Calculated properties

SevenNet-0 (machine-learned potential) gives Hf2ZrCN2 in C2, #5 a bulk modulus of 239 GPa. PBE gives a 2D sheet of WMoSe3Te (+0.75% in-plane uniaxial strain perpendicular to the shortest lattice vector) (remark: doubtful) a conduction band minimum below the vacuum level of 4.03 eV. PBEsol gives TiSi2NbC4 in P3m1, #156 ((0001) biaxial strain, ε = -1.6%) a strain component in the direction normal to (0001) of 0.905 %. PBE gives WC-type TaC a ρ_calc of 13.81 g/cm³, an average nearest-neighbour interatomic distance of 2.275 Å, an a of 3.050 Å, a lattice parameter c of 2.879 Å and an avg. NN distance at the Ta site (6 neighbors) of 2.275 Å. Experimentally, TaC (Fm-3m) has a density of 14.4 g/cm³ (X-ray). PW91 predicts that intermetallic SrCd in Pm-3m, #221 has a calculated band gap E_g of 0.00 eV. PBEsol gives PtNiGeSi in Pmn21 (-1.2% biaxial strain in the (001) plane) an a of 3.452 Å, a cell length b of 5.448 Å, a lattice parameter c of 5.927 Å, a ρ_calc of 10.56 g/cm³, an average nearest-neighbour interatomic distance of 2.393 Å and a shortest bond length from Ni to its first coordination sphere of 2.369 Å. PBEsol gives Ta3AlC2 in P63/mmc (+1.5% biaxial strain in the (10-10) plane, other dimensions held) an average nearest-neighbour interatomic distance of 2.306 Å, a shortest bond length from Al to its first coordination sphere of 2.895 Å and a largest Al–ligand distance in the first coordination shell of 3.122 Å. PBE+D3 predicts that cubic SiAs2 has an E_form of 0.03 eV atom⁻¹. When SiAs2 (Pbam) is measured, the formation enthalpy is -11.1 kJ/mol (298 K, direct synthesis drop calorimetry).